Calculated properties

With r2SCAN+rVV10, we obtain for Pb2SnC12F6 [P1] a volume of 12.3 Å³/atom.
With rev-vdW-DF2, we obtain for Tl2SnAs2S6 [P-3] a volume of 25.7 Å³/atom. When it is measured, the volume is 25.17 Å³/atom (diffraction).